First-principles data

1. S2 Sc4 Si1 (R3̄m): DFT (r2SCAN) volume per atom 20.0 Å3/atom
2. NaCl-type PrN: r2SCAN+rVV10 volume per atom 17.6 Å3/atom [experimental value: volume = 17.07 Å³/atom (diffraction)]
3. Au1 S4 V2 (Imm2): DFT (r2SCAN) volume per atom 19.4 Å3/atom
4. Bi1 La3 Te2 (Cmmm): DFT (r2SCAN) volume per atom 35.1 Å3/atom
5. Ga2 Sn1 Te1 (I4̄2d): DFT (r2SCAN) volume per atom 30.0 Å3/atom
6. Mo1 Ru3 (P6₃/mmc): DFT (r2SCAN) volume per atom 14.0 Å3/atom
7. Cu1 Te3 Y4 (Cmmm): DFT (r2SCAN) volume per atom 28.1 Å3/atom
8. La1 Mn1 N1 P1 (P4/nmm): DFT (r2SCAN) volume per atom 19.1 Å3/atom
9. Cu3 Hf1 Te4 (P4̄3m): rev-vdW-DF2 volume per atom 26.2 Å3/atom
10. Cu5Ge (R32): DFT (r2SCAN) volume per atom 12.0 Å3/atom
11. Y2Te (I4/mmm): r2SCAN+rVV10 volume per atom 27.3 Å3/atom
12. Na3YSi6O15 (C2/m): DFT (r2SCAN) volume per atom 13.4 Å3/atom
13. RbCu2TaSe4 (Ama2): DFT (r2SCAN) volume per atom 27.0 Å3/atom [experimental value: volume = 26.66 Å³/atom (diffraction)]
14. half-Heusler YPtBi: r2SCAN+rVV10 volume per atom 24.8 Å3/atom
15. Co(NO₃)₂·2H₂O (P2₁/c): r2SCAN+U+rVV10 volume per atom 9.3 Å3/atom
16. Co1 Cr3 Mg2 S8 (R3̄m): DFT (r2SCAN) volume per atom 18.3 Å3/atom
17. Y8TiN6 (R-3): DFT (r2SCAN) volume per atom 17.6 Å3/atom
18. Ca1 Hg1 In2 (I4/mmm): DFT (r2SCAN) volume per atom 25.2 Å3/atom
19. Na6MgBr8 (Fm-3m): hybrid DFT (HSE06) volume per atom 28.2 Å3/atom
20. O6 Pb1 Ti2 (C2/m): r2SCANh volume per atom 11.9 Å3/atom
21. 4H-ZnS: r2SCAN+rVV10 volume per atom 19.4 Å3/atom [experimental value: volume = 19.81 Å³/atom (4-layer polytype, diffraction)]
22. O3 Tl1 V1 (Pbcm): DFT (r2SCAN) volume per atom 16.7 Å3/atom
23. Ir1 La3 Sn1 (Pnma): DFT (r2SCAN) volume per atom 33.2 Å3/atom
24. Fe1 La1 O6 Sn1 Sr1 (P2₁): r2SCAN+U volume per atom 12.8 Å3/atom